Computed values

According to PBE+U, Gd2WBC [P42/mnm] has a lattice constant a of 5.985 Å and a lattice constant c of 9.934 Å.
At the PBE level, Ti<sub>3</sub>Hf<sub>2</sub>C<sub>2</sub>N<sub>3</sub> [I4/mmm] ((001) biaxial strain, ε = +2.4%) shows a lattice constant a of 3.231 Å, a lattice constant c of 21.68 Å, a density of 8.314 g/cm³, a mean distance to the nearest neighbour of 2.109 Å, a shortest distance from C to its first shell of neighbours of 2.141 Å and a longest distance from C to its first shell of neighbours of 2.364 Å.
At the PBE level, GaAlPSb [Pmm2] shows a lattice constant a of 4.137 Å, a lattice constant b of 4.143 Å, a lattice constant c of 5.879 Å, a density of 4.110 g/cm³ and a mean distance to the nearest neighbour of 2.491 Å.
At the PBEsol level, BaPtP [P2<sub>1</sub>3] shows a lattice constant a of 6.524 Å, a density of 8.693 g/cm³, a mean distance to the nearest neighbour of 2.612 Å, a shortest distance from P to its first shell of neighbours of 2.353 Å and a longest distance from P to its first shell of neighbours of 2.353 Å. As measured, BaPtP (P213) has a = 6.533 Å (cubic LaIrSi-type, 300 K, powder X-ray diffraction).
At the PBE level, perovskite lanthanum indate (uniaxially strained by +0.75% along [010]) shows a lattice constant a of 5.996 Å, a lattice constant b of 8.409 Å, a lattice constant c of 5.757 Å, a density of 6.903 g/cm³, a mean distance to the nearest neighbour of 2.233 Å and a shortest distance from O to its first shell of neighbours of 2.185 Å. Experiment gives LaInO3 (Pnma) a = 5.932, b = 8.214, c = 5.718 Å (powder XRD, on the paper's own axes).
At the PBE level, Pb<sub>4</sub>Zn<sub>2</sub>SeTe<sub>5</sub> [Pm] shows a lattice constant a of 7.774 Å, a lattice constant b of 4.460 Å, a lattice constant c of 12.33 Å, a density of 6.710 g/cm³, a mean distance to the nearest neighbour of 2.848 Å and a β of the conventional cell of 104.0 °.
According to PBE, MgInAlO<sub>4</sub> [R3m] (at p = 1.5 GPa) has a lattice constant a of 3.306 Å, a lattice constant c of 25.32 Å, a density of 4.784 g/cm³, a mean distance to the nearest neighbour of 1.954 Å, a shortest distance from Al to its first shell of neighbours of 1.866 Å and a longest distance from Al to its first shell of neighbours of 1.909 Å.
At the PBEsol level, zirconium titanate [P2/c] ((001) biaxial strain, ε = +1.2%) shows a lattice constant a of 5.543 Å, a lattice constant b of 5.560 Å, a lattice constant c of 5.699 Å, a density of 4.370 g/cm³, a mean distance to the nearest neighbour of 1.964 Å and a shortest distance from Zr to its first shell of neighbours of 2.059 Å. As measured, unstrained ZrTiO4 (orthorhombic, Pbcn) has a density of 5.15 g/cm³ (theoretical density from unit cell).
According to r2SCAN, Zn<sub>2</sub>SnSiO<sub>6</sub> [R3] has a lattice constant a of 5.069 Å, a lattice constant c of 13.26 Å, a density of 6.306 g/cm³, a mean distance to the nearest neighbour of 1.863 Å, a shortest distance from Sn to its first shell of neighbours of 2.035 Å and a longest distance from Sn to its first shell of neighbours of 2.106 Å.
At the PBE level, Ba<sub>2</sub>ZnAsBi [Ima2] (uniaxially strained by +1.6% along [100]) shows a lattice constant a of 7.040 Å, a lattice constant b of 7.137 Å, a lattice constant c of 14.02 Å, a density of 5.882 g/cm³, a mean distance to the nearest neighbour of 2.977 Å and a shortest distance from Bi to its first shell of neighbours of 2.916 Å.
According to PBE+U, GdSmIr<sub>2</sub>B<sub>8</sub> [I4/mmm] has a lattice constant a of 7.939 Å and a lattice constant c of 8.582 Å.
According to PBEsol, Ti4Co7Ge6 [Im-3m] has a lattice constant a of 7.570 Å, a density of 7.960 g/cm³ and a mean distance to the nearest neighbour of 2.439 Å.
According to PBE, Ga2AlInSb4 [Pmm2] has a lattice constant a of 4.471 Å, a lattice constant b of 18.07 Å, a lattice constant c of 6.282 Å, a density of 5.026 g/cm³, a mean distance to the nearest neighbour of 2.721 Å and a shortest distance from Ga to its first shell of neighbours of 2.697 Å.
At the PBE level, NbW<sub>2</sub>Mo [Pmmm] ((001) biaxial strain, ε = -1%) shows a lattice constant a of 3.170 Å, a lattice constant b of 4.470 Å, a lattice constant c of 4.593 Å, a density of 14.20 g/cm³, a mean distance to the nearest neighbour of 2.740 Å and a shortest distance from Nb to its first shell of neighbours of 2.740 Å.
At the PBEsol level, SnGe<sub>4</sub>Si [Imm2] ((001) biaxial strain, ε = -1%) shows a lattice constant a of 4.047 Å, a lattice constant b of 4.063 Å, a lattice constant c of 17.48 Å, a density of 5.054 g/cm³, a mean distance to the nearest neighbour of 2.470 Å and a shortest distance from Si to its first shell of neighbours of 2.432 Å.
At the PBEsol level, CdMn<sub>2</sub>ZnTe<sub>4</sub> [Cm] ((001) biaxial strain, ε = -2%) shows a lattice constant a of 14.31 Å, a lattice constant b of 4.346 Å, a lattice constant c of 7.865 Å, a density of 5.481 g/cm³, a mean distance to the nearest neighbour of 2.666 Å and a shortest distance from Cd to its first shell of neighbours of 2.797 Å.